Simulation summary

We ran PBEsol on Fe2Co3Ni3 (P-4m2) (+4.5% shear strain between [110] and [001]) and found that its calculated E$_{gap}$ is 0.00 eV.

We ran PBE on a two-dimensional structure of cadmium difluoride (biaxially strained in plane by +2%) and found that its valence band maximum below the vacuum level is 8.69 eV.

We ran WC on FeWN$_{2}$ (P-6m2) and found that its net magnetic moment μ is 0.00 μ_B/atom.

When HfTiSi$_{2}$ (Pmc2$_{1}$) (+2.4% strain applied along the [100] axis) is calculated with PBEsol, the longest Hf–X distance (X = first-shell neighbor) is 2.818 angstrom and the mean lateral strain ε$_{lat}$ is -0.668 %.

We ran AM05 on MgZn$_{3}$O$_{4}$ (P3m1) ((11-20) plane strained biaxially by -3.6%) and found that its direction-averaged hole mass m$_{h}$ (harmonic mean) is 0.863 m₀.

Measurements on unstrained Cu2NiSn (Fm-3m) find a volume of 13.26 Å³/atom (diffraction). We ran PBE on Cu$_{2}$NiSn (Cmcm) ((001) plane strained biaxially by +1%) and found that its V/N is 14.1 Å^3/atom.

When SiSn (R3m) (under +5.4% shear between [1-100] and [11-20]) is calculated with PBEsol, the DOS near E$_{F}$ (about ±0.2 eV) is 0.107 states/eV per atom and the shearing stress (τ) is 1.653 GPa.

When SnSiO$_{4}$ (P2$_{1}$) is calculated with optB86b-vdW, the calculated E$_{gap}$ is 2.57 eV.

We ran rigid-ion Morse (force field) on hexagonal gadolinium sesquioxide (uniaxial ε_[11-20] = -3%, ε$_{⊥}$ = 0) and found that its total energy per atom referenced to zero strain is 7.266 meV per atom and its uniaxial stress σ (positive in tension) is -5.370 GPa.

When Heusler Ru$_{2}$FeSi is calculated with SevenNet-l3i5 (machine-learned potential), the V/N is 12.9 Å^3/atom.

We ran PBE0@PBE on K$_{3}$S$_{2}$O (P3) ((0001) plane strained biaxially by +1.6%) and found that its calculated minimum direct band gap is 3.612 eV.

In the lab, PtS2 (P-3m1) shows a density of 7.66 g/cm³ (hexagonal, powder) and a = 3.55, c = 5.03 Å (CdI2 type (C6)). We ran r2SCAN+rVV10 on 1T-platinum disulphide and found that its calculated density is 7.679 g/cm3, its average nearest-neighbor distance ⟨d$_{NN}$⟩ is 2.390 angstrom, its cell parameter a is 3.555 angstrom, its unit-cell edge length c is 5.121 angstrom and its average distance from the S site to its 3 nearest neighbors is 2.390 angstrom.

We ran PBE on Co$_{2}$NiSi$_{6}$ (I4/mmm) and found that its DOS near E$_{F}$ (about ±0.2 eV) is 0.258 states/eV per atom.

When CoCuAl$_{2}$ (P3m1) is calculated with MACE-MPA-0 (machine-learned potential) (remark: without LO-TO splitting), the highest phonon wavenumber at q = 0 (without LO–TO splitting) is 334 1/cm.

When L10 AuCu ((001) plane strained biaxially by +2%) is calculated with PBEsol (remark: without LO-TO splitting), the highest phonon wavenumber at q = 0 (without LO–TO splitting) is 213 1/cm.

We ran PBE+D3(BJ) on Sn$_{2}$GePb (Pmm2) (under +2.4% shear between [010] and [001]) and found that its calculated E$_{gap}$ is 0.00 eV.

When hafnium disilicide (Fm-3m) is calculated with r2SCAN, the enthalpy of formation is 0.29 eV per atom.

When RuNiIrAl2 (I4mm) is calculated with MACE-MPA-0 (machine-learned potential) (remark: doubtful: it relaxed to a cell whose proportions differ from the given one's by over 8%), the enthalpy of formation is -0.25 eV per atom.

We ran rSCAN on Hf$_{2}$SSe$_{2}$Te (P3m1) (constrained to the Mo$_{2}$SSe$_{2}$Te lattice) and found that its calculated E$_{gap}$ is 0.00 eV.

We ran r2SCAN on InSc2AlN4 (I-4m2) and found that its cell parameter a is 4.499 angstrom, its unit-cell edge length c is 8.778 angstrom, its calculated density is 5.378 g/cm3 and its average nearest-neighbor distance ⟨d$_{NN}$⟩ is 2.136 angstrom.

We ran MACE-MPA-0 (machine-learned potential) on Cu$_{2}$GaAlO$_{4}$ (P-3m1) and found that its incompressibility is 151 GPa.

When BaFe$_{2}$PAs (I4mm) ((110) plane strained biaxially by -3%) is calculated with PBEsol, the V/N is 17.2 Å^3/atom.

When LiLaGeP$_{2}$ (Pmmm) is calculated with PBE, the V/N is 19.6 Å^3/atom.

When Sr2InVO6 (Fm-3m) is calculated with TPSS, the calculated E$_{gap}$ is 1.76 eV.